When BaCaCd$_{2}$Bi$_{4}$ (space group Imma) is calculated with r2SCAN meta-GGA, the volume is 32.3 Å³/atom.
When Mg$_{2}$STe (space group P1) is calculated with r2SCAN meta-GGA, the volume is 27.6 Å³/atom.
We ran GGA-PBEsol on Au$_{2}$Al$_{2}$C$_{3}$ (space group R3m) (at 3 GPa) and found that its volume is 12.9 Å³/atom.
We ran GGA-PBEsol on Pt2Pd3Si4 (space group P3m1) (at 5 GPa) and found that its volume is 15.4 Å³/atom.
We ran MACE-MPA-0 (machine-learned potential) on MgLuCu$_{2}$ (space group P4/mmm) and found that its volume is 17.9 Å³/atom.
When Cd$_{5}$S$_{2}$Se$_{3}$ (space group I4/mmm) (-3.6% uniaxial strain along [001]) is calculated with PET-OMat-S (machine-learned potential), the volume is 22.3 Å³/atom.
As measured, Ru (P63/mmc) has a volume of 13.55 Å³/atom (diffraction). When hcp Ru (space group P6$_{3}$/mmc) is calculated with r2SCAN meta-GGA, the volume is 13.5 Å³/atom.
We ran EAM (force field) on Ti$_{2}$Co$_{3}$NiAl$_{10}$ (space group Amm2) (-0.8% uniaxial strain along [010]) (remark: doubtful: it relaxed to a cell whose proportions differ from the given one's by over 8%) and found that its volume is 15.3 Å³/atom.
When Al2TeS4 (space group C2/m) is calculated with DFT-LDA, the volume is 21.7 Å³/atom.
When FeNb2S6 (space group Cm) (+0.8% uniaxial strain along [010]) is calculated with rVV10, the volume is 18.8 Å³/atom.
When AuSnBi (space group C2) is calculated with TM, the volume is 26.2 Å³/atom.
We ran EAM (force field) on TiMo$_{7}$ (space group Cmmm) (-1% biaxial strain in the (100) plane) and found that its volume is 15.6 Å³/atom.
We ran r2SCAN+rVV10 on Ag2Sb2MnSe6 (space group C2/m) and found that its volume is 23.4 Å³/atom.
Experimentally, La3Se4 (I-43d) has a volume of 26.56 Å³/atom (diffraction). We ran optB88-vdW on La3Se4 (space group R-3m) and found that its volume is 31.7 Å³/atom.
Experiment gives Ta (P-421m) a volume of 18.34 Å³/atom (diffraction). When Ta (space group Fm-3m) is calculated with EAM (force field), the volume is 17.7 Å³/atom.
When CdAl$_{2}$Te$_{4}$ (space group P$\bar{4}$2m) is calculated with GGA-PBEsol, the volume is 31.7 Å³/atom.
Experimentally, AgCd (Pm-3m) has a volume of 18.46 Å³/atom (diffraction). We ran PET-OMat-S (machine-learned potential) on B2 AgCd and found that its volume is 19.5 Å³/atom.
When Li2ZnSi (P-3m1) is measured, the volume is 16.06 Å³/atom (diffraction). When Li$_{2}$ZnSi (space group F$\bar{4}$3m) is calculated with r2SCAN meta-GGA, the volume is 13.5 Å³/atom.
We ran DFT-LDA on MgCu2F8 (space group I422) and found that its volume is 10.7 Å³/atom.
When Nb$_{3}$Mo$_{13}$ (space group Amm2) (at 20 GPa) is calculated with r2SCAN meta-GGA, the volume is 15.0 Å³/atom.
When Nb$_{2}$PdTe$_{4}$ (space group C2/m) is calculated with r2SCAN meta-GGA, the volume is 24.1 Å³/atom.
We ran revTPSS on Sc$_{5}$Al (space group P$\bar{6}$2m) and found that its volume is 22.3 Å³/atom.
When Si$_{2}$ZrGeO$_{8}$ (space group I$\bar{4}$2m) is calculated with r2SCAN meta-GGA, the volume is 10.0 Å³/atom.
We ran GGA-PBEsol on CoPS (space group Pmn2$_{1}$) and found that its volume is 13.0 Å³/atom.